Computed values

In4AsSb3 (space group P-43m) by PET-OMAD-S+D3(BJ) (machine-learned potential) → volume 31.8 Å³/atom
PbSnSTe (space group Pmmn) by PET-MAD-S 1.6 (machine-learned potential) → volume 29.8 Å³/atom
K3AuO (space group Pm-3m) by MACE-MPA-0 (machine-learned potential) → volume 29.3 Å³/atom [lab value: volume 28.78 Å³/atom (diffraction)]
alpha-GaAgO<sub>2</sub> by DFT (PBEsol) → volume 11.9 Å³/atom [lab value: GaAgO2 (Pna21): volume 13.59 Å³/atom (293 K, diffraction)]